DFT results

- Ca4MgAg5 (P4/mmm): rVV10 N(E) within ~0.4 eV of E_F 0.564 states/eV per atom
- La₂NiAl₄Ge₂ (No. 139), Y on the La site, 1 in 8: r²SCAN+rVV10 N(E) within ~0.4 eV of E_F 0.400 states/eV per atom
- AgSn₅ (No. 65), (010) slab, 7.3 Å film: DFT-r2SCAN mean nearest-neighbour (NN) spacing 3.100 angstrom, vertical distance between the film's topmost and bottommost nuclei 4.644 angstrom, shortest interatomic distance 3.054 angstrom
- X1-Gd₂SiO₅, Nd on the Gd site (9-fold site), 1 in 8: DFT-HSE06 calculated HOMO-LUMO gap 5.813 eV, cell spin magnetic moment 52 Bohr magnetons, largest local spin magnetic moment μ_spin 6.848 Bohr magnetons
- hexagonal perovskite BaNiO₃, Ca on the Ba site, 1 in 6: DFT-PBEsol calculated largest energy gap near the Fermi level 1.061 eV, calculated HOMO-LUMO gap 1.061 eV
- 2H-NbS₂, Ca on the Nb site, 1 in 8: r²SCAN+D3(BJ) substitution energy E_sub 1.6 eV
- LaSn, thin film exposing the (001) face, about 13 Å thick: DFT-r2SCAN N(E) within ~0.2 eV of E_F 0.712 states/eV per atom
- HfTaNbC₃ (No. 156), B on the C site (site 5 of 6), 1 in 24: HSEsol (remark: doubtful: this method may have relaxed the cell to another structure than the given one) N(E) within ~0.4 eV of E_F 0.265 states/eV per atom
- KCr₃S₅ (No. 12), neutral missing S atom (site 4 of 5), 36-atom cell, from the pure elements: MACE-MPA-0 (machine-learned potential) (remark: not the ground state) ΔE_f 2.2 eV
- SrCuPtGe2 (I-4m2), (100) surface, 10.7 Å film: DFT-r2SCAN vacuum work function 3.8 eV
- Hf₃RhCo₂Al₃, thin film exposing the (101̄0) face, about 12 Å thick (on the ordered crystal's own axes), with Nb for the outermost Hf: DFT-HSE06 calculated E_g 0.0 eV
- Sr₂IrCu₃Ga₄ (No. 115), neutral missing Sr atom, 30-atom cell, from the pure elements: DFT-HSE06 (remark: doubtful: it includes the strain energy of another functional's geometry) ΔE_f 3.2 eV
- SrVCoP₂ (No. 119): PBEsol+DMFT highest long-lived on-site d-electron moment in the paramagnetic (PM) phase 0.563 Bohr magnetons, largest instantaneous d-shell magnetic moment 1.939 Bohr magnetons, quasiparticle mass renormalisation 1.514
- Sn₁₁Si (No. 5): MACE-MPA-0 (machine-learned potential) cell volume per atom 30 Å^3/atom
- gamma-LiFeO₂, (001) slab, 6.1 Å film: DFT-r2SCAN vacuum work function 4.5 eV
- Sr2Pt3Zn4In (C222), Al substituting for Zn (site 1 of 3), 1 in 12: DFT-r2SCAN a 5.960 angstrom, cell length b 5.986 angstrom, unit-cell edge length c 11.37 angstrom, mean dopant–neighbour distance over the 4 closest atoms 2.509 angstrom, relative change in volume per atom 0.161 %
- ZrHf₂Se₅S (No. 8): DFT-r2SCAN (remark: doubtful) CBM effective mass 0.53 m0
- Sr₂Ag₂Ga (No. 15), (100) slab, 5.0 Å film: DFT-HSE06 N(E) within ~0.2 eV of E_F 0.619 states/eV per atom
- Ta (No. 194), (0001) slab, 5.0 Å film: DFT-r2SCAN vacuum work function 3.3 eV; vs lab value: Ta (A2, Im-3m): work function = 4.1 eV
- InTe (No. 140), Gd on the In site (4-fold site), 1 in 16: DFT-PBEsol cell spin magnetic moment 6.937 Bohr magnetons, largest local spin magnetic moment μ_spin 6.940 Bohr magnetons
- FeNi₂ (No. 189): DFT-HSE06 (remark: doubtful: the cells may be in different spin or electronic states, so their differences needn't come from the stated change) N(E) within ~0.4 eV of E_F 0.335 states/eV per atom, spin polarization near the Fermi level -33.57 %, largest local spin magnetic moment μ_spin 3.258 Bohr magnetons
- UIr₂Ge₂ (No. 129): HISS (remark: not the ground state) N(E) within ~0.2 eV of E_F 0.328 states/eV per atom, spin polarization near the Fermi level 8.26 %, largest local spin magnetic moment μ_spin 2.108 Bohr magnetons
- Y₂ZrRh₃ (No. 164), (101̄0) slab, 12.2 Å film: r²SCAN+SOC vacuum work function 2.9 eV
- MgGeO₃ ilmenite, Au on the Mg site, 1 in 8: DFT-r2SCAN cell spin magnetic moment 1 Bohr magnetons, largest local spin magnetic moment μ_spin 0.500 Bohr magnetons
- Pd₃AgSe₆ (No. 146), Te on the Se site (site 1 of 2), 1 in 24: N12 (remark: doubtful: it includes the strain energy of another functional's geometry) substitution energy E_sub -0.1 eV
- eta-Ti₄Cu₂O: DFT-r2SCAN N(E) within ~0.4 eV of E_F 0.625 states/eV per atom, spin polarization near the Fermi level -21.10 %, largest local spin magnetic moment μ_spin 0.420 Bohr magnetons
- TiPt₂, thin film exposing the (010) face, about 8 Å thick: PBEsol+DMFT highest long-lived on-site d-electron moment in the paramagnetic (PM) phase 0.397 Bohr magnetons, largest instantaneous d-shell magnetic moment 1.643 Bohr magnetons, quasiparticle mass renormalisation 1.187
- Ti3Ir (Fm-3m), neutral Ti vacancy (next to 8 Ti), 32-atom cell, Ir-rich: mBEEF (remark: doubtful: it includes the strain energy of another functional's geometry) ΔE_f -0.3 eV
- Tb₂O₂Te (No. 139): DFT-PBEsol a 3.891 angstrom, unit-cell edge length c 12.34 angstrom, mass density 8.489 g/cm³, mean nearest-neighbour (NN) spacing 2.467 angstrom, shortest interatomic distance 2.236 angstrom; vs lab value: a = 3.939 Å (X-ray diffraction)
- ordered Mg₀.₈Zn₀.₂Ag (No. 123): DFT-r2SCAN formation energy per atom -0.2 eV/atom
- Sc₂NiIn₂Sn₄ (No. 65), (100) slab, 6.3 Å film: DFT-r2SCAN vacuum work function 4.1 eV
- CsPdBr3 (C2/m), (010) surface, 21.4 Å film: DFT-r2SCAN specific surface energy 0.1 J/m2